First-principles data

C₄H₃N₃ [Pc], under an applied pressure of 6 GPa by optB88-vdW -> calculated VBM–CBM gap 3.98 eV
NiTi2Te4 [C2/m] by optB88-vdW (remark: doubtful: it includes the strain energy of another functional's geometry) -> heat of formation -0.58 eV/atom
UPSe [P4/nmm] by BEEF-vdW -> magnetic moment 0.80 μB per atom; vs experiment: UPSe (I4/mmm): saturation moment per atom 0.3433 μB (5 K, spontaneous moment from easy-axis magnetisation)
SrLaGaO₄ (strontium lanthanum gallate) [I4mm] by evGW0@r²SCAN -> calculated minimum vertical band gap 5.702 eV
HgGeO₃ [R-3c] by PBEsol+D3 -> calculated VBM–CBM gap 0.00 eV
NiPdSi2 [Pmc21] by LAK -> V/N 13.7 Å3/atom
CsKGe2Bi2 [P3m1] by PET-OMat-S (machine-learned potential) (remark: without LO-TO splitting) -> top zone-centre optical mode 167 cm⁻¹
Mg4ZnS5 [R3m] by PBEsol -> electron effective mass m* 0.23 m_0